First-principles data

Crystal, Space group, System, Method, Remark, Calculated band-gap energy [eV], experimental value
zinc-blende BP, F-43m, -1% uniaxial strain along [111], GW (G0W0 from PBE), -, 1.83, unstrained BP (F-43m): band gap = 2.1 eV
C54-titanium disilicide, -, P = 6 GPa, revPBE, -, 0.00, "TiSi2 (face-centred orthorhombic, Fddd) at ambient pressure: band gap = 0 eV (a metal, no gap)"
ordered K0.5Na0.5F, "R-3m, #166", -, DFT-PBE, -, 5.96, -
rock-salt GeTe, Fm-3m, at 2 GPa, PBE0, "doubtful: the step to a band edge, which was taken from another method's bands, may not hold here", 0.77, "GeTe (R3m) at ambient pressure: optical gap = 0.8 eV (crystalline, approximate absorption edge, probably Burstein-shifted above the true gap)"
W2TeO9, "Cmmm, #65", "uniaxial strain ∥ [001]: -3.6%, transverse dimensions constant", HSE06@PBE, -, 2.37, -
InSbSe3, "R3m, #160", -, DFT-PBEsol, -, 0.00, "InSbSe3 (α, orthorhombic): band gap = 1.1 eV"
NaTlO, "P63mc, #186", "(0001) biaxial strain, ε = +0.5%", PBE0@PBE, -, 2.43, -
MgScSe2I, P2/m, -, GW (G0W0 from PBE), -, 2.37, -
indium nitride (InN), -, "(0001) biaxial strain, ε = +1.6%", RPBE, doubtful: the gap is so narrow that the bands may be crossed or inverted, 0.04, unstrained InN (P63mc): band gap = 0.7 eV (photoluminescence)
Na4CaCS, "P-6m2, #187", -, WC, -, 0.00, -
GaSb3As4, R3m, -, DFT-PBEsol, -, 0.00, -
NaSbTe2, "R-3m, #166", -, DFT-PBEsol, -, 0.66, "NaSbTe2 (alloy, Fm-3m): band gap = 0.47 eV"
VPbS2, "P63/mmc, #194", "(11-20) biaxial strain, ε = -1%", DFT (r2SCAN), -, 0.00, -
Cs2Sn4Cl5Br5, "Cm, #8", -1.2% strain applied along the [100] axis, DFT-PBEsol, -, 2.84, -
WMoSTe3, "Imm2, #44", -, r²SCAN0, -, 1.35, -
W2ReO9, "P4/mmm, #123", -, LAK, -, 0.00, -
In4AlP5, Imm2, -2.4% biaxial strain in the (100) plane, rVV10, -, 0.82, "Al0.2In0.8P (P63mc): band gap = 1.8 eV (nanostructure, 300 K, broad cathodoluminescence peak assigned to the shell)"
Mo6SbSe8, R-3, on the lattice of Mo6SbS8, PW91, -, 0.00, -
Cs2LiYF6, "Fm-3m, #225", -, PBE0@PBE, -, 10.95, -
InAlGa2S6, "Cm, #8", "uniaxial strain ∥ [010]: +1.5%, transverse dimensions constant", DFT-PBEsol, -, 1.32, -
zinc-blende InP, F-43m, -1% biaxial strain in the (001) plane, r²SCAN+SOC, -, 0.87, "unstrained InP (sphalerite, F-43m): band gap = 1.35 eV (at Γ)"
Co3Ag, "I4/mmm, #139", ferromagnetic order, LAK, -, 0.00, -
CaZrRh2In10, "Pmmm, #47", -1.2% strain applied along the [001] axis, WC, -, 0.00, -
Si3N4, Fd-3m, on the lattice of Ge3N4, HSE06@PBE, -, 3.81, "unstrained Si3N4 (cubic spinel, Fd-3m): band gap = 4.8 eV (powder, soft X-ray absorption and emission spectroscopy)"